Computed values

According to PBEsol, with HSE06's band energies, P4SiSnZn2 (No. 82) has a percentage of hole resistivity due to acoustic phonon scattering (rounded to the nearest 5%) of 15 %, a momentum relaxation time τ_m for holes of 70 fs, a mobility of holes in the c direction for tetragonal, trigonal or hexagonal symmetry of 220 cm² V⁻¹ s⁻¹, a μ_h (best axis, full matrix elements) of 230 cm² V⁻¹ s⁻¹, a magnitude of the thermoelectric power α for hole doping of 10¹⁸ cm⁻³ within that model of 430 μV K⁻¹ and a density of states effective mass m*_d of holes from HSE06 bands of 0.67 m0. At the HSE06 hybrid DFT level, N7NaP4 (No. 15) shows a calculated minimum direct band gap of 5.85 eV, a density ρ of 3.08 g/cm^3 and a ΔE vs. competing phases of -20 meV atom⁻¹. According to r2SCAN meta-GGA, the FeMn7(3 1 0) surface (No. 229) has an E_surf of 1.82 J m-2. According to r2SCAN meta-GGA, the Be2PtTa2(3 1 0) surface (No. 127) has a WF of 4.59 eV. According to r2SCAN+rVV10, AgCd2InSe4 (No. 8) has a density ρ of 5.67 g/cm^3, a ΔE vs. competing phases of 21 meV atom⁻¹ and a cohesive energy (E_coh) of 3.00 eV per atom. According to the Wannier-Mott model (on r2SCAN's masses and permittivity), Cd2GeN4Sn (No. 31) (remark: by the Wannier-Mott model) has a calculated exciton binding energy included in the optical gap of 0.01 eV. According to HSE06 hybrid DFT, In2MoO6 (No. 150) has a calculated minimum direct band gap of 3.39 eV. At the r2SCAN+D4 level, NdMoBO6 (P21/c) shows an atomic volume of 12.3 Å3/atom. Experiment gives it a volume of 12.36 Å³/atom (292 K, diffraction). At the HSE06 hybrid DFT level, GeI2 (R-3m) shows a calculated minimum direct band gap of 2.61 eV. Experiment gives GeI2 (P-3m1) a band gap of 2.59 eV (optical measurement). According to isotropic Eliashberg theory in r2SCAN, AuSb3 (R-3m) has a r2SCAN superconducting transition temperature from isotropic Eliashberg theory of 5.9 K. In experiments on Au0.25Sb0.75 (alloy, simple cubic, Pm-3m), the superconducting temperature is 6.7 K (metastable, splat-cooled). At the GGA-PBEsol level, AlSbTeZn (No. 29) shows a bulk modulus B of 51 GPa. According to G0W0@r2SCAN, wurtzite gallium nitride has an offset of the lowest direct bandgap above the fundamental bandgap in one-shot GW before excitonic corrections of 0.00 eV. At the r2SCAN meta-GGA level, C2HfZr2 (No. 70) shows a width of the energy window where the principal components of Re ε differ in sign of 0.00 eV, a chroma of 5, a L* of 71, an a* of 2, a b* value of 4 and a smallest principal value of ħω_p of 2.29 eV. According to r2SCAN meta-GGA, thiospinel CuRh2S4 has a charge-current spin polarization P_j (majority spin positive) of 0.00 %, a smallest unscreened plasma frequency for any polarisation direction of 1.88 eV, a max. eigenvalue of the ω_p tensor of 1.88 eV, a resistivity–mean free path product of 26.0 10⁻¹⁶ Ω m², a resistivity–mean free path product along the most favorable axis of 26.0 10⁻¹⁶ Ω m² and a (ρλ)_max (worst axis) of 26.0 10⁻¹⁶ Ω m². According to r2SCAN+rVV10, Tl2SiSe3 (P-1) has a ΔE_f of -0.55 eV per atom. According to r2SCAN meta-GGA, Ag6InMg2 (No. 136) has a ΔE_f of -0.12 eV per atom.